Calculated properties

Task: estimate the GGA-PBEsol result for Hf1 Hg1 Pd1 in P4/nmm (remark: without LO-TO splitting).
Answer: top optical phonon 171 cm⁻¹

Task: estimate the GGA-PBEsol result for Hf1 Mo2 N4 Nb1 in P3m1 (remark: doubtful).
Answer: resistivity from phonons at 300 K (in the basal plane) 67.33 μΩ cm, resistivity from phonons at 300 K (along c) 351.2 μΩ cm, electron-phonon coupling constant λ 2.157 and electrons' mean free path at 300 K 1.429 nm

Task: estimate the HSE06 hybrid DFT result for K2 S3 Se1 Ta2 in P3m1 (remark: doubtful: it includes the strain energy of another functional's geometry).
Answer: energy of formation -1.20 eV per atom

Q: What does MS1 give for H4 K1 Rb3 in Pm-3m?
A: The mean electron mass is 0.54 electron masses.

Task: estimate the MACE-MPA-0 (machine-learned potential) result for Co2 Fe1 Mn1 Ni8 in Fmm2.
Answer: transverse speed of sound in a polycrystal 3.370 km/s and elastic Debye temperature 500.3 K

Task: estimate the DD-PBE0 result for Cs4 H4 Pd1 Pt1 in Cmmm.
Answer: computed band gap 2.46 eV

Task: estimate the GGA-PBEsol result for VNb2Mn3 in P4/mmm (on the lattice of TaNb2Mn3).
Answer: density of states within about 0.2 eV of the Fermi level 0.405 states/eV per atom

Q: What does HSEsol give for Co2 In1 Mn1 in Fm-3m (remark: doubtful)?
A: The volume is 14.7 Å³ per atom.

Task: estimate the r2SCAN meta-GGA result for Hf2 Mo1 Ru1 in P4/mmm.
Answer: volume 17.5 Å³ per atom

Task: estimate the MACE-MPA-0 (machine-learned potential) result for Au1 Ca1 Si1 Zn2 in I4mm.
Answer: volume 19.1 Å³ per atom

Q: What does vdW-DF-cx give for Ag2 Ga1 Pd2 in Fmmm?
A: The density of states within about 0.4 eV of the Fermi level is 0.273 states/eV per atom.

Task: estimate the r2SCAN meta-GGA result for Cu1 S1 Se1 Y1 in P3m1 (remark: without LO-TO splitting).
Answer: top optical phonon 321 cm⁻¹

Q: What does GFN1-xTB (tight binding) give for As3 Ga5 P1 Sb1 in R3m (remark: without LO-TO splitting)?
A: The top optical phonon is 313 cm⁻¹.

Task: estimate the GGA-PBEsol result for Br4 Cl2 Cs1 Li1 Sn1 in C2.
Answer: energy of formation -1.34 eV per atom

Q: What does GGA-PBEsol give for Mn4Pd3Fe in P4/mmm?
A: The net moment is 1.99 μB per atom.

Task: estimate the r2SCAN meta-GGA result for Cs2 F3 K1 in I4/mmm.
Answer: energy of formation -2.56 eV per atom

Q: What does DFT-LDA give for F6 Ga1 In1 in R-3?
A: The volume is 11.9 Å³ per atom.

Q: What does PET-MAD-S 1.6 (machine-learned potential) give for La1 N1 Ni2 P1 in Cmcm?
A: The volume is 13.6 Å³ per atom.

Task: estimate the RPA@r2SCAN result for Al2 Pt1 Ti1 in P4/mmm.
Answer: energy of formation -0.71 eV per atom

Q: What does r2SCAN meta-GGA give for Ir3Ga in P4/mmm?
A: The energy of formation is -0.12 eV per atom.

Q: What does GGA-PBEsol give for MoSi2-type Ti2Pd in I4/mmm?
A: The volume is 15.5 Å³ per atom.
In experiments on it, the volume is 16.00 Å³/atom (diffraction).

Q: What does LDA (VWN) give for B2 Ir1 in Pmmn?
A: The density of states within about 0.4 eV of the Fermi level is 0.273 states/eV per atom.

Task: estimate the PET-OMat-S (machine-learned potential) result for Ni3 Sn1 in Pm-3m (using the Ni3Ga cell parameters) (remark: without LO-TO splitting).
Answer: top optical phonon 325 cm⁻¹

Q: What does HSE06 hybrid DFT give for YWO4 in Cmmm?
A: The computed band gap is 0.00 eV.

Q: What does MACE-MPA-0 (machine-learned potential) give for B2 Ta1 in I4_1/amd?
A: The bulk modulus is 328 GPa.
Measurements on B2 Ta1 (AlB2-type hexagonal, P6/mmm) find a bulk modulus of 336.3 GPa (powder, equation of state from high-pressure X-ray diffraction).

Q: What does GGA-PBEsol give for F3 Mo1 O3 Rb3 in R3?
A: The lowest optical phonon at the zone centre (negative if imaginary) is 62.61 cm⁻¹.

Task: estimate the PET-OMAD-S (machine-learned potential) result for As1 Bi1 O4 in I4_1/a.
Answer: shear modulus (Hill average) 43.91 GPa, Young's modulus (Hill average) 118.6 GPa, elastic constant C11 201.1 GPa, elastic constant C12 128.4 GPa, elastic constant C13 91.95 GPa and elastic constant C33 173.4 GPa

Q: What does HSE06 hybrid DFT give for Pb1 S1 in P2_1/m (at 1.5 GPa)?
A: The volume is 28.7 Å³ per atom.
Experimentally, Pb1 S1 (Fm-3m) at ambient pressure has a volume of 26.15 Å³/atom (diffraction).

Task: estimate the r2SCAN meta-GGA result for Heusler TiCo2Al in Fm-3m (remark: without LO-TO splitting).
Answer: top optical phonon 352 cm⁻¹

Task: estimate the TM result for As2 B3 Sb1 in Imm2 (uniaxial strain ε = +3% along [010]).
Answer: volume 15.1 Å³ per atom

Task: estimate the GGA-PBEsol result for Cd3 Hg1 Te6 Zn2 in Cm ((100) plane strained biaxially by +3%) (remark: without LO-TO splitting).
Answer: top optical phonon 170 cm⁻¹

Q: What does rVV10 give for Pb1 Se1 in P3m1?
A: The lowest optical phonon at the zone centre (negative if imaginary) is 107.2 cm⁻¹.